Computed values

Calculations on Ti2TaNbO8 (space group Pm) with PBE (remark: doubtful: it includes the strain energy of another functional's geometry) yield a formation enthalpy of -2.79 eV per atom. Calculations on the (110) surface of fluorite-type Al2Cu (8.2 Å film) with PBE+D3 yield a work function Φ of 4.54 eV. Calculations on In2Ga4As5N (space group Cm) with PET-OMat-S (machine-learned potential) yield a V/N of 23.2 Å³ per atom. Calculations on C2InV (space group R3m, No. 160) with PET-OMat-S (machine-learned potential) yield an isotropic shear modulus μ (Hill approximation) of 40.89 GPa, a Young's modulus (Voigt–Reuss–Hill average) of 111.3 GPa, a C11 of 213.0 GPa, a C12 of 118.8 GPa, a C13 of 82.85 GPa and a C33 of 205.6 GPa. Calculations on alpha-trisilicon tetranitride with PBEsol yield a computed largest energy gap near the Fermi level of 4.540 eV and a computed HOMO-LUMO gap of 4.540 eV. In the lab, it shows an optical gap of 5.6 eV (powder, diffuse reflectance edge). Calculations on V_Ga[0] in Ga2La (space group Cmmm, No. 65) (under -2.4% of biaxial strain in the (11-20) plane, 24-atom cell) with r2SCAN yield a DOS near E_F (about ±0.4 eV) of 0.584 states/eV per atom. Calculations on the (0001) surface of A-type scandium sesquioxide (16.7 Å film) with SevenNet-0 (machine-learned potential) yield a specific surface energy of 0.39 J/m2. Calculations on Ti_Y (site 3 of 3) in Al2GaIn2N8Y3 (space group Cm, No. 8) (1 in 6) with PET-MAD-S 1.6+D3(BJ) (machine-learned potential) yield a substitution energy of -0.47 eV. With r2SCAN+rVV10, we obtain for the (010) surface of orthorhombic PtSi (space group Pnma) (7.3 Å film) a DOS near E_F (about ±0.2 eV) of 0.373 states/eV per atom. Calculations on GaInO3 (space group R3c, No. 161) with PBEsol yield a cell parameter a of 5.267 angstrom and a cell parameter along the c axis of 13.81 angstrom. With PBEsol, we obtain for the (001) surface of MoSi6W2 (space group C222, No. 21) (6.6 Å film) a specific surface energy of 2.34 J/m2. Calculations on aurous chloride (AuCl) (space group I4_1/amd, No. 141) with r2SCAN yield a formation enthalpy of -0.32 eV per atom. When it is measured, the formation enthalpy is -34.7 kJ/mol, or -0.18 eV/atom (298.15 K).